With PBE, we obtain for ordered In0.5Al0.5Sb (P-4m2) a V/N of 33 Å³/atom. Calculations on MgMnSe2 (P-4m2) (at 0.5 GPa) with r2SCAN yield a V/N of 25 Å³/atom. With PET-MAD-S 1.6 (machine-learned potential), we obtain for GaAlS3 (C2/m) a V/N of 19 Å³/atom. With PET-OMAD-S (machine-learned potential), we obtain for GeSi2O6 (C2) a V/N of 13 Å³/atom. With SevenNet-l3i5 (machine-learned potential), we obtain for ZnGeN2 (P3m1) a V/N of 12 Å³/atom. Measurements on ZnGeN2 (Pna21) find a volume of 11.40 Å³/atom (diffraction). Calculations on SrSnPb2 (P4/mmm) (pressurized to 1 GPa) with PBE+D3(BJ) yield a V/N of 30 Å³/atom. Calculations on CdZn2S3 (P3m1) ((0001) biaxial strain, ε = -1.2%) with LDA yield a V/N of 20 Å³/atom. Calculations on AgCoHf2F11 (C2/m) with PBE+U yield a V/N of 15 Å³/atom. With PBE+D3(BJ), we obtain for ZrSnTe4 (P3m1) (+0.8% biaxial strain in the (0001) plane) a V/N of 31 Å³/atom. Calculations on δ-TiH2 (Fm-3m) with SCAN yield a V/N of 7 Å³/atom. In the lab, it shows a volume of 7.25 Å³/atom (diffraction). With PET-MAD-S 1.6 (machine-learned potential), we obtain for Zn2HgSTe2 (P3m1) a V/N of 28 Å³/atom. Calculations on CaSiO3 (R-3c) with rigid-ion Morse (force field) (remark: doubtful) yield a V/N of 10 Å³/atom. In experiments on CaSiO3 (P-1), the volume is 12.18 Å³/atom (diffraction).